cubic gallium nitride by vdW-DF-cx (remark: without LO-TO splitting) → highest zone-center phonon 533 cm-1 [measured: highest zone-centre phonon 552 cm⁻¹]
Ta<sub>2</sub>ZnSn (Pmmm) by DFT-PBE (remark: without LO-TO splitting) → highest zone-center phonon 192 cm-1
MgCoF<sub>4</sub> (Cmmm) by PET-OMat-S (machine-learned potential) (remark: without LO-TO splitting) → highest zone-center phonon 487 cm-1
rhenium trioxide (P6<sub>3</sub>22), -3% biaxial strain in the (0001) plane by MACE-MPA-0 (machine-learned potential) (remark: without LO-TO splitting) → highest zone-center phonon 826 cm-1
KAg<sub>2</sub>Cl<sub>3</sub> (Immm), on the lattice of KNa2Cl3 by DFT (LDA) (remark: without LO-TO splitting) → highest zone-center phonon 244 cm-1
rhombohedral Sb2Se3 (R-3m) by PET-OMAD-S+D3(BJ) (machine-learned potential) (remark: without LO-TO splitting) → highest zone-center phonon 205 cm-1 [measured: Sb2Se3 (Pnma): highest zone-centre phonon 213 cm⁻¹ (at 300 K, by Raman spectroscopy, on a single crystal)]
aluminum arsenide, +3% shear strain between [001] and [110] by DFT-PBE (remark: without LO-TO splitting) → highest zone-center phonon 350 cm-1 [measured: unstrained AlAs (zinc blende, F-43m): highest zone-centre phonon 363 cm⁻¹ (Raman)]
rhombohedral double perovskite Ba<sub>2</sub>BiTaO<sub>6</sub>, +1.6% biaxial strain in the (0001) plane, other dimensions held by SevenNet-0+D3(BJ) (machine-learned potential) (remark: without LO-TO splitting) → highest zone-center phonon 726 cm-1
LiPSe<sub>2</sub> (Cc) by DFT-PBE (remark: without LO-TO splitting) → highest zone-center phonon 386 cm-1
sodium hexachlorotitanate (Fm-3m) by DFT-PBEsol (remark: without LO-TO splitting) → highest zone-center phonon 340 cm-1
cobalt disilicide (P4/mmm) by DFT-PBEsol (remark: without LO-TO splitting) → highest zone-center phonon 520 cm-1
potassium chromate (Cmcm) by DFT (r2SCAN) (remark: without LO-TO splitting) → highest zone-center phonon 964 cm-1
L10 NiFe by EAM (force field) (remark: without LO-TO splitting) → highest zone-center phonon 297 cm-1
AuTlTe<sub>2</sub> (I-4m2) by DFT-PBEsol (remark: without LO-TO splitting) → highest zone-center phonon 139 cm-1
TiReSi (P-62m), +2% uniaxial strain along [0001] by DFT (r2SCAN) (remark: without LO-TO splitting) → highest zone-center phonon 478 cm-1
half-Heusler ScNiSb (F-43m) by DFT (LDA) (remark: without LO-TO splitting) → highest zone-center phonon 256 cm-1
ScInO<sub>3</sub> (C2/m) by SevenNet-0 (machine-learned potential) (remark: without LO-TO splitting) → highest zone-center phonon 621 cm-1
aluminum nitride, +1% uniaxial strain along [0001] by MEAM (force field) (remark: without LO-TO splitting) → highest zone-center phonon 800 cm-1 [measured: AlN (F-43m): highest zone-centre phonon 646 cm⁻¹ (film, infrared spectroscopic ellipsometry)]
Zn<sub>2</sub>SnS<sub>3</sub> (P-3m1) by PET-OMat-S (machine-learned potential) (remark: without LO-TO splitting) → highest zone-center phonon 258 cm-1
4H-silicon carbide, +2% uniaxial strain along [11-20] by MACE-MPA-0 (machine-learned potential) (remark: without LO-TO splitting) → highest zone-center phonon 872 cm-1 [measured: unstrained SiC (3C (zinc blende), F-43m): highest zone-centre phonon 797.5 cm⁻¹ (292 K, FTIR reflectance)]
B2 cesium hydride by DFT (LDA) (remark: without LO-TO splitting) → highest zone-center phonon 426 cm-1
ZrTaNb<sub>2</sub>N<sub>4</sub> (P3m1) by PET-MAD-S 1.6 (machine-learned potential) (remark: without LO-TO splitting) → highest zone-center phonon 705 cm-1
zinc germanium nitride (R3m), -1% uniaxial strain along [0001] by PET-OMAD-S+D3(BJ) (machine-learned potential) (remark: without LO-TO splitting) → highest zone-center phonon 787 cm-1 [measured: unstrained ZnGeN2 (Pna21): highest zone-centre phonon 785.9 cm⁻¹ (single crystal, polarized micro-Raman)]
GeSe, sheet by CHGNet 0.3.0 (machine-learned potential) (remark: without LO-TO splitting) → highest zone-center phonon 188 cm-1